{"formula": "WMo8", "sg": "I4/mmm", "case": "+3.6% biaxial strain in the (100) plane", "xc": "WC", "computed band gap [eV]": 0.00}
{"formula": "ecandrewsite (ZnTiO₃)", "xc": "SevenNet-0 (machine-learned potential)", "formation energy [eV per atom]": -2.42, "experimental value": "formation enthalpy -309.1 kcal/mol (298 K)"}
{"formula": "SnHg₂ZnS₄", "sg": "I4̄2m", "xc": "HSE06", "formation energy [eV per atom]": -0.36}
{"formula": "Ga5Al3N7Sb", "sg": "P3m1", "xc": "PBEsol", "density of states within about 0.4 eV of the Fermi level [states/eV per atom]": 0.081}
{"formula": "Ta2CrCo", "sg": "Fm-3m", "case": "on the lattice of Ta2CrRu", "xc": "PBEsol+DMFT", "computed band gap [eV]": 0.00}
{"formula": "HgZn₄Te₅", "sg": "R3m", "case": "under uniaxial strain of +3% in the [11̄00] direction, other dimensions fixed", "xc": "MACE-MPA-0 (machine-learned potential)", "lowest optical phonon at the zone centre (negative if imaginary) [cm⁻¹]": 23.57}
{"formula": "CaYPd₄In₂", "sg": "P6̄m2", "xc": "PBEsol", "formation energy [eV per atom]": -0.75}
{"formula": "2H-SiC", "sg": "P6₃mc", "case": "under uniaxial strain of -4.5% in the [0001] direction, other dimensions fixed", "xc": "r2SCAN", "computed smallest direct gap [eV]": 4.192, "experimental value": "unstrained SiC (cubic, F-43m): smallest direct gap 6.0 eV (300 K)"}
{"formula": "NbSnPtS₆", "sg": "P3m1", "xc": "rVV10", "remark": "without LO-TO splitting", "highest zone-center phonon [cm⁻¹]": 352}
{"formula": "Lu₂TeS", "sg": "R3̄m", "xc": "r2SCAN", "density [g/cm³]": 9.146, "mean distance to the nearest neighbour [Å]": 2.762, "lattice constant a [Å]": 3.986, "lattice constant c [Å]": 20.17, "mean distance from the Lu site to its 3 nearest neighbours [Å]": 2.661}
{"formula": "ZrGe₂O₆", "sg": "P3̄1m", "xc": "HSE06+BSE", "binding energy of the lowest direct exciton [eV]": 0.620, "energy of the lowest bright exciton [eV]": 4.929, "refractive index at 589 nm with excitons": 2.142}
{"formula": "Mg₃TaN₃", "sg": "Cmcm", "case": "+2% (100) biaxial strain", "xc": "MACE-MPA-0 (machine-learned potential)", "energy relative to the unstrained cell [meV/atom]": 3.214, "mean in-plane stress, positive in tension [GPa]": 1.898}
{"formula": "Ba2CuAgC", "sg": "P4/mmm", "xc": "PBEsol", "remark": "without LO-TO splitting", "highest zone-center phonon [cm⁻¹]": 748}
{"formula": "Ga₂AlN₂P", "sg": "P3m1", "case": "(112̄0) in-plane biaxial strain of +2%, no out-of-plane cell relaxation", "xc": "mTASK", "density of states within about 0.2 eV of the Fermi level [states/eV per atom]": 0.043}
{"formula": "Rb₂BiSbO₄", "sg": "C2", "case": "ε_[100] = +3%, uniaxial", "xc": "r2SCAN", "lattice constant a [Å]": 8.315, "lattice constant b [Å]": 8.576, "lattice constant c [Å]": 5.814, "density [g/cm³]": 5.507, "mean distance to the nearest neighbour [Å]": 2.225, "shortest distance from Bi to its first shell of neighbours [Å]": 2.088}
{"formula": "CsAlBiH", "sg": "P3m1", "xc": "r2SCAN", "volume [Å³ per atom]": 30.5}
{"formula": "SnPtS2Se2", "sg": "P3m1", "xc": "r2SCAN+D3(BJ)", "computed band gap [eV]": 0.59}
{"formula": "K₂SnHfSe₄", "sg": "P2/m", "case": "+3.38% [100]/[010] shear strain", "xc": "LDA", "energy relative to the unstrained cell [meV/atom]": 3.190, "shear stress [GPa]": 1.150}
{"formula": "CaAgAl₄Ge₂", "sg": "R3̄m", "xc": "PET-OMat-S (machine-learned potential)", "shear modulus (Hill average) [GPa]": 30.08, "Young's modulus (Hill average) [GPa]": 77.60, "elastic constant C11 [GPa]": 104.7, "elastic constant C12 [GPa]": 46.63, "elastic constant C13 [GPa]": 38.42, "elastic constant C33 [GPa]": 98.16}
{"formula": "La₂NbAsO₈", "sg": "I4̄m2", "case": "(100) in-plane biaxial strain of +2%, no out-of-plane cell relaxation", "xc": "revM11", "computed smallest direct gap [eV]": 11.53}
{"formula": "Ga₂Se₂Te", "sg": "I4₁md", "case": "+3% (100) biaxial strain", "xc": "B1WC", "computed band gap [eV]": 2.31}
{"formula": "La2TaNbS8", "sg": "C2", "xc": "MS1", "volume [Å³ per atom]": 23.8}
{"formula": "chalcopyrite CuGaS₂", "sg": "I4̄2d", "case": "+1.5% (001) biaxial strain", "xc": "LDA", "volume [Å³ per atom]": 18.1, "experimental value": "unstrained CuGaS2 (I-42d): volume 18.75 Å³/atom (diffraction)"}
{"formula": "K₂CdSnO₄", "sg": "I4̄", "xc": "r2SCAN+D3(BJ)-ATM", "volume [Å³ per atom]": 17.7}